| Compound | Space group | System | Method | Remark | Result | observed |
|---|---|---|---|---|---|---|
| In$_2$ScAlO$_4$ | P$\bar{3}$m1, no. 164 | neutral antisite indium on the scandium sublattice (In$_\text{Sc}$), 32-atom cell, chemical potentials of the pure elements | optB88-vdW | doubtful: it includes the strain energy of another functional's geometry | defect formation enthalpy ΔH$_f$ 6.03 eV | - |
| (100) ordered Ga$_{0.8}$Al$_{0.2}$P$_{0.4}$As$_{0.6}$ surface | I$\bar{4}$m2, no. 119 | film 3.9 angstroms in thickness | LDA | doubtful: it includes the strain energy of another functional's geometry | surface energy γ 0.74 J/m2 | - |
| ordered MoS$_{1.5}$Se$_{0.5}$ | Cm, no. 8 | - | vdW-DF | - | computed bandgap 0.87 eV | MoS1.5Se0.5 (alloy, P63/mmc): optical gap 1.79 eV (1 layer, photoluminescence) |
| GaSe | P-6m2 | sheet, 2 layers | PBE0@PBE | - | CBM depth below vacuum 3.31 eV | GaSe (phase not stated): electron affinity 3.35 eV |
| Pb2HfZrS6 | Pmc21 | - | PET-OMAD-S+D3(BJ) (machine-learned potential) | - | transverse elastic wave velocity in the polycrystal 2.050 km s⁻¹; θ$_D$^el 243.3 K | - |
| (110) chalcopyrite zinc tin phosphide surface | - | film 6.0 angstroms in thickness | PBEsol | doubtful: the gap is so narrow that the bands may be crossed or inverted | computed minimum vertical band gap 0.518 eV | ZnSnP2 (chalcopyrite, I-42d): band gap 1.45 eV (300 K, direct, undoped) |
| (001) face-centered cubic lithium metal surface | - | film 8.6 angstroms in thickness | PBEsol | - | surface energy γ 0.51 J/m2 | - |
| VSnS4 | C2/m | - | LDA | - | near-Fermi-level density of states (DOS, window half-width ≈ 0.2 eV) 0.500 states/eV per atom; spin polarisation in the vicinity of the Fermi level 49.81 %; largest local spin magnetic moment μ$_{spin}$ 0.856 μ_B | - |